Simulation summary

formula & symmetry & system & experiment & method & volume per atom [Å3/atom] \\
\hline
Mn$_{3}$V$_{6}$TiZr$_{2}$ & No. 71 & -1% [001] uniaxial strain & - & DFT-r2SCAN & 14.1 \\
Al$_{2}$TaC$_{2}$ & No. 194 & - & - & PET-OMat-S (machine-learned potential) & 12.5 \\
C$_{4}$H$_{2}$N$_{4}$S$_{4}$ & No. 15 & at 4.5 GPa & C4H2N4S4 (C2/c) at ambient pressure: volume 15.05 Å³/atom (291 K, diffraction) & PET-OMat-S+D3(BJ) (machine-learned potential) & 11.8 \\
ordered CdSi$_{0.5}$Ge$_{0.5}$P$_{1.5}$Sb$_{0.5}$ & No. 1 & - & - & PET-MAD-S 1.6+D3(BJ) (machine-learned potential) & 23.4 \\
Ni$_{8}$MoV & No. 83 & -1.6% [100] uniaxial strain & - & PET-OMat-S (machine-learned potential) & 11.3 \\
TlCu2InCl6 & R-3 & -1.5% uniaxial strain along [11-20] & - & DFT-PBEsol & 26.9 \\
Ti$_{5}$Cu$_{3}$Ru & No. 119 & - & - & PET-OMat-S (machine-learned potential) & 16.9 \\
TiNi & No. 147 & -1% [0001] uniaxial strain & unstrained TiNi (P-3): volume 13.66 Å³/atom (diffraction) & MACE-MPA-0 (machine-learned potential) & 13.6 \\